{"formula": "PbSnSeTe", "sg": "R3m", "case": "Cl_Se, Cl doping level: 14.3%", "xc": "DFT (r2SCAN)", "calculated widest gap near the Fermi level [eV]": 0.559, "calculated gap between filled and empty levels [eV]": 0.000}
{"formula": "LiIO3", "sg": "P3", "xc": "SCAN", "calculated widest gap near the Fermi level [eV]": 4.106, "calculated gap between filled and empty levels [eV]": 4.106, "lab value": "LiIO3 (P63): band gap = 4.43 eV (experimental indirect gap at room temperature)"}